DFT results

compound, symmetry, case, theory, remark, result, measured
K₂MgZrSe₃S, "P1, no. 1", -, DFT (r2SCAN), -, cell volume per atom 25.5 Å3/atom, -
Sc3Te2Se2, C2/m, -, DFT (PBEsol), -, θ_D from elastic constants 296.6 K, -
Sb₂STe₂, "P2/m, no. 10", +1% uniaxial strain along [010], DFT (LDA), doubtful: the gap is so narrow that the bands may be crossed or inverted, calculated band gap E_g 0.09 eV, -
C₅FeO₅, "C2/c, no. 15", at 1.5 GPa, r2SCAN+D3(BJ), -, lattice parameter a 11.17 Å; b-axis length 6.442 Å; c-axis lattice parameter 8.770 Å; mass per unit volume 2.175 g cm⁻³; average nearest-neighbour interatomic distance 1.200 Å; d_min(C–first shell) 1.139 Å, "C5FeO5 (C2/c): a = 11.71, b = 6.8, c = 9.28 Å (X-ray diffraction, on the paper's own axes)"
TaV₃Cu₄, "Pmm2, no. 25", -, DFT (PBEsol), -, electronic density of states near the Fermi level (within about 0.2 eV) 0.637 states/eV per atom, -
LaCsSe₂, "R3̄m, no. 166", -, PBEsol+SOC, -, electron effective mass 0.54 m_0, -
LaCu₃O₄, "Pm3̄n, no. 223", -, AM05, -, electronic density of states near the Fermi level (within about 0.4 eV) 0.409 states/eV per atom, -
CaAl₂Po₄, "I422, no. 97", -, hybrid DFT (HSE06), -, calculated band gap E_g 1.37 eV, -
In4GaScN6, P3, -, SevenNet-l3i5+D3(BJ) (machine-learned potential), -, formation enthalpy -0.39 eV atom⁻¹, -
Ga2AlN2P, P3m1, at 10 GPa, PET-OMat-S (machine-learned potential), -, cell volume per atom 13.1 Å3/atom, -
KZnP, "P6̄m2, no. 187", on the lattice of RbZnP, DFT (r2SCAN), -, Voigt–Reuss–Hill shear modulus 22.62 GPa; Hill Young's modulus E_H 54.74 GPa; single-crystal elastic constant C11 109.8 GPa; single-crystal elastic constant C12 29.45 GPa; single-crystal elastic constant C13 -0.05 GPa, -
Y₃Si₂C₂, "I4/mmm, no. 139", on the lattice of U3Si2C2, SevenNet-l3i5 (machine-learned potential), -, wavenumber of the lowest-lying optical phonon at the Brillouin zone centre (negative if imaginary) 71.35 1/cm, -